According to PBEsol, Pb4SSe2Te (C2/m) (+1% uniaxial strain along [010]) (remark: doubtful: the gap is so narrow that the bands may be inverted) has an electron effective mass of 0.11 m_e. At the LDA level, CoMn (#187) (uniaxial [0001] strain of -3%) shows a volume of 10 Å³/atom. According to GLLB-SC, InAl5Sb6 (P31m) (+2.4% biaxial strain in the (10-10) plane, other dimensions held) has a hole mass (harmonic mean over directions) of 0.182 m_e. At the r²SCAN level, AlN₂W (#187) shows a density of 10.38 g/cm³, a mean distance to the nearest neighbour of 2.122 Å, a lattice constant a of 2.833 Å, a lattice constant c of 16.49 Å and a mean distance from the Al site to its 6 nearest neighbours of 2.090 Å. According to PBE, rock-salt FK has a volume of 20 Å³/atom. Experiment gives it a volume of 19.11 Å³/atom (diffraction). According to EAM (force field), Al₆FeMo (#12) (remark: doubtful: it relaxed to a cell whose proportions differ from the given one's by over 8%) has a volume of 16 Å³/atom. According to r²SCAN, O₃PdSr₂ (#71) (ε_biax = +1.5% in the (100) plane) has a volume of 15 Å³/atom. Measurements on unstrained O3PdSr2 (Immm) find a volume of 15.05 Å³/atom (diffraction). According to PBEsol, O₆Pb₂SnZr (#25) has a theoretical band gap of 2.7 eV. At the PBE level, NbO₄Ru (#14) shows a magnetic moment of 0.1 μB/atom. At the PET-OMat-S (machine-learned potential) level, Sn4BNS2 (P-3m1) shows an elastic constant C44 of 6.91 GPa. At the LDA level, ordered Sn₀.₂₅Ge₀.₃₇₅Si₀.₃₇₅ (#160) shows a volume of 24 Å³/atom. At the LDA level, AuAg9In2 (Cmmm) (at 3 GPa) shows a density of states within about 0.4 eV of the Fermi level of 0.284 states/eV per atom. At the HSE06@PBE level, ordered AlP₀.₅As₀.₂₅Sb₀.₂₅ (#25) (under 1.5 GPa) shows a theoretical smallest direct gap of 1.314 eV. According to PBEsol, CuPt-ordered InGaSb2 (R3m) has a lowest optical phonon at the zone centre (negative if imaginary) of 33.38 cm⁻¹. At the PBEsol+D3 level, a 2D slab of CaCl₆Mg₂ shows an ionization potential of 8.4 eV. At the PBEsol level, NaNiO2 (Cmcm) (no spin) shows a lattice constant a of 2.820 Å, a lattice constant c of 10.37 Å, a density of 4.776 g/cm³ and a mean distance to the nearest neighbour of 1.999 Å. In the lab, NaNiO2 (monoclinic low-temperature form, C2/m) shows a density of 4.72 g/cm³. At the LDA level, ordered W₀.₅Mo₀.₅S₂ (#187) (lattice fixed to that of WVS₄) shows a theoretical smallest direct gap of 1.582 eV. In the lab, unstrained W0.5Mo0.5S2 (alloy, 2H, P63/mmc) shows a smallest direct gap of 1.94 eV (80 K, reflectance spectroscopy). According to r²SCAN, HfO₄V (#7) (-3% biaxial (001) strain at constant perpendicular cell length) has a magnetic moment of 0.2 μB/atom. At the PBE+D3(BJ) level, MoSeTe (#160) (+3% shear, axes [11̄00] and [0001]) shows a hole mass (harmonic mean over directions) of 1.052 m_e, an energy relative to the unstrained cell of 1.815 meV/atom and a shear stress of 0.925 GPa. At the PET-MAD-S 1.6+D3(BJ) (machine-learned potential) level, InGaN2 (Pmc21) shows a volume of 13 Å³/atom. According to PBE, LaO₆RbSn₂ (#123) has a density of 6.580 g/cm³, a mean distance to the nearest neighbour of 2.222 Å, a lattice constant a of 4.122 Å, a lattice constant c of 8.283 Å and a mean distance from the Sn site to its 6 nearest neighbours of 2.081 Å. At the r²SCAN level, ordered NiGe₀.₂₅Si₀.₇₅ (#146) (ε_biax = -1% in the (112̄0) plane) shows a volume of 11 Å³/atom. According to PW91, InNTiZr (#187) (ε_biax = -0.75% in the (0001) plane) has a density of states within about 0.2 eV of the Fermi level of 0.492 states/eV per atom. At the PBEsol level, Ga₂InO₆Sc (#164) (ε_biax = -2% in the (0001) plane) shows a strain normal to the (0001) plane of 2.007 %. According to PET-OMat-S (machine-learned potential), LaZn (Pm-3m) has a longitudinal speed of sound in a polycrystal of 3.247 km/s, a transverse speed of sound in a polycrystal of 1.665 km/s and an elastic Debye temperature of 186.1 K. At the r²SCAN level, Pb10S9Se (C2/m) (remark: doubtful) shows a hole mass (harmonic mean over directions) of 0.149 m_e. According to PET-OMAD-S+D3(BJ) (machine-learned potential), ordered BiTeCl₀.₅I₀.₅ (#156) has a volume of 32 Å³/atom. At the Tersoff (force field) level, GaN (ε_biax = +4.5% in the (0001) plane) shows a volume of 12 Å³/atom. In the lab, unstrained GaN (P63mc) shows a volume of 11.52 Å³/atom (diffraction). At the r²SCAN level, ordered LiTa₀.₅Nb₀.₅O₃ (#148) (uniaxial [11̄00] strain of +2.4%) (remark: doubtful) shows an electron effective mass of 0.64 m_e. At the PBE level, H2InCrO4 (Pm) shows a volume of 9 Å³/atom. At the PBE level, Pr2MnGe3 (Fmmm) shows a volume of 23 Å³/atom. According to r²SCAN+D3(BJ), ordered WSe₁.₅S₀.₅ (#8) has a volume of 20 Å³/atom.